Computed values

[MACE-MPA-0 (machine-learned potential)] Co3Cu3Sn2 (space group Pm) (remark: doubtful: it relaxed to a cell whose proportions differ from the given one's by over 8%): c44 = 95.21 GPa, Voigt-Reuss-Hill Poisson ratio ν_VRH = 0.379, longitudinal acoustic velocity (polycrystalline average) = 4.645 km s⁻¹, transverse wave speed c_T in a polycrystalline solid = 2.053 km s⁻¹, elastic Debye temperature θ_D = 290.7 K
[HSE06] TiNiCl6 (space group P-31m): theoretical energy gap = 3.2 eV
[HSE06] B-Ta₂O₅, biaxially strained by +1% in the (100) plane: lattice parameter a = 12.75 Å, b = 4.922 Å, unit-cell parameter c = 5.595 Å, density ρ = 8.592 g/cc, mean nearest-neighbor separation = 1.888 Å, shortest center-to-vertex distance in the O coordination polyhedron = 1.830 Å; vs experiment: Ta2O5 (C2/c): a = 12.785, b = 4.854, c = 5.528 Å (X-ray powder diffraction, on the paper's own axes); unstrained Ta2O5 (phase not stated): density = 8.02 g/cm³
[HSE06] TbPtBi (space group F4̄3m), using the TbPtSb cell parameters: theoretical energy gap = 0.0 eV
[TASK] La₂O₂Cl₅ (space group Cmmm): electronic density of states near the Fermi level (within about 0.2 eV) = 0.239 states/eV per atom
[revPBE0] stannite Cu2CdSiTe4 (space group I-42m), +2.4% biaxial strain in the (110) plane (remark: doubtful: the k-points may have missed a band edge, or a crossing of bands): theoretical energy gap = 1.7 eV
[HSE06] ScAl3BN5 (space group Cm), on the lattice of GaAl3BN5: theoretical minimum direct energy gap = 3.794 eV
[r2SCAN] CoAu3Sn4 (space group P-3m1): ΔH_f = -0.1 eV per atom
[HSE06] CuPbS3 (space group P21/m), on the lattice of CuGeS3 (remark: doubtful: a control may not isolate what it is meant to, or may not be quite as described): electronic density of states near the Fermi level (within about 0.2 eV) = 0.203 states/eV per atom
[BEEF-vdW] Ni₂CuAl₅ (space group Imm2), using the Ni₂AgAl₅ cell parameters: theoretical energy gap = 0.0 eV
[PBEsol] Sr₂CaB₆O₁₂ (space group R3̄): ΔH_f = -2.8 eV per atom
[SCAN+rVV10] Sr₄PBiSe (space group I4mm): hole effective mass (harmonic mean over directions) = 0.489 m_0